## CsFeF$_{6}$ (space group R$\bar{3}$m)
PBEsol+SOC results
magnetic moment per atom: 0.37 μ_B/atom

## MnHgS$_{2}$ (space group P3m1)
HISS results
magnetic moment per atom: 1.25 μ_B/atom

## ScCo$_{3}$Al$_{4}$ (space group Im$\bar{3}$m)
PBEsol+SOC results
magnetic moment per atom: 0.08 μ_B/atom

## EuAg$_{4}$Sb$_{2}$ (space group R$\bar{3}$m)
r²SCAN results
magnetic moment per atom: 1.00 μ_B/atom
measured: saturation moment per atom = 0.9857 μB (trigonal CaCu4P2-type, single crystal, in a saturating field, 2 K, VSM magnetisation)

## HfV$_{3}$O$_{8}$ (space group Immm)
DFT-LDA results
magnetic moment per atom: 0.25 μ_B/atom

## MgMnCo2 (space group P4/mmm), -2.25% biaxial strain in the (001) plane
HSE results
remark: doubtful: it relaxed to a cell whose proportions differ from the given one's by over 8%
magnetic moment per atom: 1.90 μ_B/atom

## NiCuIn (space group Imma), at the lattice parameters of NiAuIn
TM results
magnetic moment per atom: 0.00 μ_B/atom

## FeCN$_{2}$ (space group R$\bar{3}$m)
r²SCAN results
magnetic moment per atom: 0.00 μ_B/atom

## Ba2RuAlO6 (space group Fm-3m), +3% shear strain between [110] and [001]
v2-sregTM results
remark: not the ground state
magnetic moment per atom: 0.30 μ_B/atom

## W$_{3}$Fe (space group R$\bar{3}$m)
HSE results
magnetic moment per atom: 0.00 μ_B/atom

## Pt$_{8}$NiAu (space group P4/m)
HSE results
remark: doubtful
magnetic moment per atom: 0.49 μ_B/atom

## Ni$_{4}$Mn$_{3}$Cu (space group Fmm2)
AM05 results
magnetic moment per atom: 1.57 μ_B/atom

## Mn2PtPd (space group P4/mmm)
r2SCAN+rVV10 results
remark: not the ground state
magnetic moment per atom: 2.29 μ_B/atom

## Ti$_{3}$Pt$_{2}$Au (space group P4/mmm), at the lattice parameters of Sc$_{3}$Pt$_{2}$Au
r²SCAN results
magnetic moment per atom: 0.52 μ_B/atom

## Mn$_{3}$CrRu$_{4}$ (space group Im$\bar{3}$m)
AM05 results
magnetic moment per atom: 1.29 μ_B/atom

## Mn2CoAl (space group F-43m), +4.5% shear strain between [110] and [001]
r2SCAN+rVV10 results
remark: doubtful: the run may have ended in a false, metastable or unconverged electronic or spin state
magnetic moment per atom: 2.00 μ_B/atom
measured: unstrained Mn2CoAl (F-43m): saturation moment per atom = 0.5 μB (polycrystal, 5 K, SQUID magnetometry)